First-principles data

1. Cd1 Hg1 O2 (R-3m): r2SCANh calculated smallest valence-to-conduction band separation at the same k-point 1.74 eV, ρ 8.78 g/cm3
2. Ag1 Au1 O2 Pb1 (C2/c): r2SCAN+rVV10 enthalpy of formation -0.6 eV/atom
3. As2 O3 Se2 Sr2 (Fdd2): DFT (r2SCAN) ρ 4.65 g/cm3, signed distance to the hull of all other phases (positive above) 49 meV atom⁻¹, cohesive energy per atom 4.35 eV/atom
4. Ba2MgAs2 (Cmc21): DFT (PBE) ρ 4.51 g/cm3, cohesive energy per atom 3.31 eV/atom
5. Bi1 O6 Pb2 V1 (Cmc2_1): DFT (r2SCAN) ρ 7.77 g/cm3, signed distance to the hull of all other phases (positive above) 7 meV atom⁻¹, cohesive energy per atom 4.76 eV/atom
6. zeta-Mn2N (Pbcn): DFT (r2SCAN) ρ 6.12 g/cm3 [lab value: Mn2N (phase not stated): density 6.572 g/cm³ (X-ray density)]
7. Au1 Cl6 Cu1 K2 (P2_1): r2SCAN+rVV10 calculated bandgap energy 0.3 eV
8. F7 Mn2 (P2_1): r2SCAN+U enthalpy of formation -2.6 eV/atom
9. SrMnCuP2 (P3m1): DFT (r2SCAN) volume 20 Å³ per atom
10. Lu1 Na1 S2 (R-3m), gap: HSE06, wavelength: 589, thickness: 500: an independent-particle absorption spectrum (r2SCAN, shifted to HSE06's gap) Abbe number 17.9
11. Cl6 Li2 Sn1 (P-31c): hybrid DFT (HSE06) calculated bandgap energy 4.2 eV
12. Se (P3121): r2SCAN+D3 volume 22 Å³ per atom [lab value: volume 26.10 Å³/atom (diffraction)]
13. In1 Mn1 O5 Sr2 (Ima2): r2SCAN+U volume 14 Å³ per atom
14. Al1 Cs1 O6 Ti2 (R3m): DFT (r2SCAN) enthalpy of formation -3.1 eV/atom
15. Mn1 O5 Sr2 Tl1 (Ima2): r2SCAN+U net spin moment 0.0 μB/atom
16. R-MnO2: a study of an altermagnet's splitting in HSE06 (with r2SCAN+U+rVV10's k-mesh correction) (remark: from a coarse k-mesh) mean altermagnetic spin-splitting energy calculated with the HSE06 hybrid functional 0.036 eV
17. Be1 F1 I1 (P2_1/c): HSE06+D3 calculated bandgap energy 6.1 eV
18. B1 K1 O4 Pt1 (P2_1/m): DFT (r2SCAN) volume 13 Å³ per atom
19. LiHg (P63/mmc): DFT (r2SCAN) ρ 8.55 g/cm3, signed distance to the hull of all other phases (positive above) 136 meV atom⁻¹, cohesive energy per atom 1.26 eV/atom, density of states at the Fermi level 0.39 per eV per atom
20. Mg1 Ni2 O3 (I4/mmm): DFT (r2SCAN) volume 9 Å³ per atom
21. Cs1 Li1 O4 W1 (R3): DFT (PBE) ρ 4.27 g/cm3, signed distance to the hull of all other phases (positive above) -53 meV atom⁻¹, cohesive energy per atom 5.61 eV/atom
22. GaGeAsSe (P-3m1): hybrid DFT (HSE06) calculated bandgap energy 1.1 eV
23. Fe1 Ge2 La1 Mn1 (Cmme): DFT (r2SCAN) maximum local magnetic moment 3.75 μB, magnetisation μ_0M 0.00 T, unsigned degree of spin polarisation at E_F 0.0 %, energy by which FM order is favored over the best competing order -48 meV per magnetic atom
24. Na1 P1 Sr1 (P-62m): hybrid DFT (HSE06) volume 25 Å³ per atom